DFT results

Crystal, Symmetry, System, Method, Remark, Result, experiment
WSi, P213, -, "r²SCAN, from the optical spectrum", -, "ωp,intra 4.12 eV", -
double perovskite Ba2MnMoO6, Fm-3m, (110) surface, r²SCAN+U, -, IP 4.7 eV, -
Mg3SeS2, P-3m1, temperature: 300, r2SCAN, -, "phonon thermal conductivity κph in the direction where it is highest, from the Boltzmann equation with r2SCAN at room temperature 6.08 W/(m K); isotopically pure average lattice thermal conductivity at room temperature (r2SCAN, BTE) 5.89 W/(m K); four-phonon contribution to the total scattering rate of heat-carrying phonons at room temperature (BTE, r2SCAN) 11.6 %; thermal-conductivity-weighted median phonon mean free path at room temperature from r2SCAN BTE calculations 14.1 nm; lattice thermal conductivity along the a axis at room temperature from the Boltzmann transport equation with r2SCAN 6.08 W/(m K); lattice thermal conductivity along the b axis at room temperature (BTE, r2SCAN) 6.08 W/(m K)", -
wurtz-stannite Ag2CdGeS4, -, "temperature: 600, bands: hse06, carriers: electrons, doping: 19", "AMSET without the carriers' screening of phonons (r²SCAN's bands fitted to HSE06's, with spin-orbit coupling)", -, "S (AMSET, ne = 10¹⁹ cm⁻³, T = 600 K) -190 uV/K; maximum n-type power factor at 600 K (AMSET) 3.8 μW/(cm K²); n-type PF_max at 600 K (AMSET, best axis) 4.1 μW/(cm K²); AMSET n-type PF_best/PF_worst at 600 K and the optimal doping for the best axis 1.1; zT_max (n-type, 600 K, assumed κ_lat) 0.20", -
ScSbTe3, Pnma, -, "a photodiode's simulation (drift-diffusion, with HSE06's gap and AMSET on r²SCAN's bands)", -, photodetector bandwidth 7.70 GHz; η × f_3dB 7.70 GHz; J_sat 1368.3 A/cm², -
Co4MnS8, F-43m, -, r2SCAN, -, total magnetic moment per atom 0.2 μB/atom, -
ordered TiSn0.125Si0.875, P-1, -, r2SCAN, -, G 92 GPa; Young's modulus E 227 GPa, -
K3GaF6 (tripotassium hexafluorogallate), Fm-3m, -, HSE06, -, computed bandgap 8.3 eV, -
Ce3Sn, Pm-3m, -, r2SCAN, -, K0 38 GPa, -
NaGe3P3, Pmc21, -, HSE06, -, computed bandgap 1.8 eV, "optical gap 2.06 eV (at an unstated temperature, by diffuse reflectance)"
Sc2NiIn8, P4/mmm, -, r2SCAN, -, cell volume per atom 22 Å^3/atom, -
Sn3Te4, R-3m, -, Boltzmann equation in r²SCAN+rVV10, "without scattering by electrons; metallic, and in good metals electrons carry most of the heat; the lattice part leaves out scattering by electrons, so may be too high", "lattice thermal conductivity anisotropy κ_max/κ_min at room temperature (dispersion-corrected r2SCAN) 4.32; lattice thermal conductivity along the least conductive direction at room temperature (BTE, r2SCAN) 0.50 W/(m K)", -
Au2SiF8, P-1, -, HSE06, -, "computed smallest direct band-gap energy Eg,dir 2.93 eV", -
MgAl6O10, Cm, -, r2SCAN, -, cell volume per atom 9 Å^3/atom, -
Ga2Al4O9, C2/m, "temperature: 300, grain: 20", r2SCAN, -, "phonon thermal conductivity κph in the direction where it is highest, from the Boltzmann equation with r2SCAN at room temperature 22.25 W/(m K); isotopically pure average lattice thermal conductivity at room temperature (r2SCAN, BTE) 20.50 W/(m K); four-phonon contribution to the total scattering rate of heat-carrying phonons at room temperature (BTE, r2SCAN) 2.4 %; thermal-conductivity-weighted median phonon mean free path at room temperature from r2SCAN BTE calculations 115.4 nm; lattice thermal conductivity along the a axis at room temperature from the Boltzmann transport equation with r2SCAN 17.66 W/(m K); lattice thermal conductivity along the b axis at room temperature (BTE, r2SCAN) 22.25 W/(m K)", -
(11-20)-oriented ScVNi2Sn2 surface, R3m, no spin, r2SCAN, -, E_vac − EF 4.2 eV, -
Gd2Fe17C3, R-3m, -, "r²SCAN+DMFT at 600 K with a fixed double counting, paramagnetic, with an assumed rate for phonons", -, dc resistivity ρ at T = 600 K (DMFT) 105 uOhm cm; DFT+DMFT thermopower S(600 K) -1.3 uV/K, -
Ag4Ga, I4/m, -, r2SCAN, -, E_f 0.0 eV per atom, -
kesterite-type Ag2ZnGeS4, -, -, an optimally tuned hybrid with spin-orbit coupling, -, computed bandgap 2.5 eV, Ag2ZnGeS4 (phase not stated): band gap 2.5 eV (powder)
AcPd2Si2, C2/c, -, r2SCAN, -, crystallographic density Dx 8.22 g/cm³; energy relative to the most stable decomposition products 9 meV/atom; cohesive energy of the solid 5.08 eV per atom; density of states at the Fermi energy 0.45 per eV per atom, -
(112)-oriented CaAuIn2 surface, Cmcm, -, r2SCAN, -, specific surface energy 0.8 J m-2, -
GdScO3 (gadolinium scandium oxide), P63cm, -, r²SCANh, the magnetic order is undecided, largest site-resolved magnetic moment 6.89 Bohr magnetons; saturation magnetisation μ_0M_s 0.40 T; magnetic energy difference ΔE = E_other − EFM (lowest-energy other order) -3 meV per magnetic atom, -
MgZr4C3, R-3m, -, "r²SCAN, from the Fermi surface", -, average plasma frequency ωp 2.64 eV, -
Ba8In2Ga, P-1, -, PBEsol, -, cell volume per atom 42 Å^3/atom, -